NaLiSO (space group P3m1), at 20 GPa / PBE0 / calculated band gap Eg 0.76 eV
InGa₂P₃ (space group P3m1), +1.5% biaxial strain in the (0001) plane, other dimensions held / GLLB-SC / electron effective mass m* 0.11 m0
GaCdInO₄ (space group R3m) / DFT (r2SCAN) / atomic volume 12.7 Å3/atom
Sc₂Y₂AlN₅ (space group C2/m) / DFT (PBEsol) / atomic volume 11.9 Å3/atom
CuVTeSe (space group Pmm2) / DFT (PBEsol) / formation energy per atom -0.13 eV atom⁻¹
Ti2Ta2NbVC6 (space group Amm2), -4.5% uniaxial strain along [001], other dimensions held / DFT (LDA) / average DOS within approximately ±0.4 eV of the Fermi level 0.381 states/eV per atom
C (space group R-3m), +1.6% biaxial strain in the (0001) plane, other dimensions held / GFN1-xTB (tight binding) / energy difference ΔE with respect to the unstrained lattice 19.55 meV atom⁻¹ / mean in-plane normal stress in the tension-positive convention 21.62 GPa
Al4P2AsSb (space group Pmm2) / DFT (LDA) / harmonic mean of the directional hole effective masses 0.364 m0
InSc₃O₆ (space group Cm) / SevenNet-0 (machine-learned potential) / bulk modulus B 138 GPa
HfWN (space group Cm) / DFT (r2SCAN) / mass density 15.49 g/cm^3 / average nearest-neighbor distance 2.123 Å / lattice constant a 5.316 Å / cell length b 9.179 Å / c 4.960 Å / β (conventional cell) 90.00 °
ordered InP₀.₄As₀.₆ (space group Imm2), +2% biaxial strain in the (010) plane, other dimensions held / DFT (PBE) (remark: without LO-TO splitting) / highest-frequency Γ mode without LO–TO splitting 288 1/cm
ordered PbS₀.₅Te₀.₂₅Se₀.₂₅ (space group Pm) / DFT (r2SCAN) / calculated Eg^dir 0.686 eV
MgSnPbBr₆ (space group P312) / DFT (PBEsol) / lattice constant a 7.167 Å / c 6.298 Å / mass density 4.917 g/cm^3 / average nearest-neighbor distance 2.760 Å / smallest first-neighbour distance of lead 3.005 Å / distance from lead to the furthest atom in its first coordination sphere 3.005 Å
PrNiO3 (space group Pnma) / PBE+U / formation energy per atom -2.43 eV atom⁻¹
A15 Nb₃Si / PW91 / calculated band gap Eg 0.00 eV [experiment: band gap = 0 eV (A15, a metal, no gap)]
CaNb2O6 (space group Fm-3m) / SevenNet-0 (machine-learned potential) / isotropic aggregate VP 8.585 km/s / transverse sound velocity vt of the polycrystalline aggregate 4.670 km/s / ΘD (elastic) 641.3 K
In₇As₆Sb (space group R3m) / PET-OMAD-S (machine-learned potential) / atomic volume 29.1 Å3/atom
CuAu-ordered Ga₀.₅Al₀.₅As, +2% uniaxial strain along [001] / DFT (LDA) / lattice constant a 3.958 Å / c 5.736 Å / mass density 4.556 g/cm^3 / average nearest-neighbor distance 2.442 Å / smallest first-neighbour distance of aluminum 2.447 Å / distance from aluminum to the furthest atom in its first coordination sphere 2.447 Å
ilmenite-type ZnSnO₃ / DFT (PBE) / G_VRH 34.19 GPa / polycrystalline Young's modulus (Hill) 94.96 GPa / elastic modulus C11 264.5 GPa / elastic modulus C12 130.1 GPa / elastic modulus C13 81.87 GPa
TaW₆Mo (space group R-3m) / EAM (force field) (remark: without LO-TO splitting) / highest-frequency Γ mode without LO–TO splitting 229 1/cm
ordered Hf₀.₅Zr₀.₅O₂ (space group P-4m2), +1.5% biaxial strain in the (100) plane / DFT (PBEsol) / lowest q = 0 optical phonon frequency ν_opt (minus sign if imaginary) -37.93 1/cm / mean clamped-ion dielectric constant 5.348 / directionally averaged long-wavelength refractive index 2.313
NbMoN2 (space group P-6m2), +1% biaxial strain in the (0001) plane / DFT (PBE) / atomic volume 10.6 Å3/atom
In3P2As (space group Cm) / DFT (LDA) / atomic volume 25.8 Å3/atom
ZrTa₄C₅ (space group C2/m), +2.4% biaxial strain in the (001) plane, other dimensions held / DFT (PBE) / average nearest-neighbor distance 2.253 Å / smallest first-neighbour distance of zirconium 2.313 Å / distance from zirconium to the furthest atom in its first coordination sphere 2.360 Å
wurtzite InAs / PBE0 / calculated band gap Eg 1.22 eV [experiment: InAs (wurtzite, P63mc): band gap = 0.48 eV (nanostructure, 10 K, polarized photocurrent spectroscopy)]
ScInGa2O6 (space group P-3m1) / MACE-MPA-0 (machine-learned potential) / formation energy per atom -2.36 eV atom⁻¹
KLaZr₂O₆ (space group Amm2) / DFT (PBEsol) (remark: without LO-TO splitting) / highest-frequency Γ mode without LO–TO splitting 746 1/cm
SbAlSe₂Te, two-dimensional (2D) nanosheet / DFT (PBE) / work function Φ 5.32 eV
TiSi₃O₈ (space group P3) / revPBE (remark: doubtful: it includes the strain energy of another functional's geometry) / formation energy per atom -2.74 eV atom⁻¹
Cs₂Se (space group P6₃/mmc) / HSE06@PBE / calculated Eg^dir 2.733 eV
AlB₅N₆ (space group Amm2), at 1.5 GPa / rev-vdW-DF2 (remark: doubtful) / harmonic mean of the directional hole effective masses 1.138 m0
Be₃ZnO₄ (space group Amm2), +1.5% uniaxial strain along [010] / DFT (r2SCAN) / harmonic mean of the directional hole effective masses 1.387 m0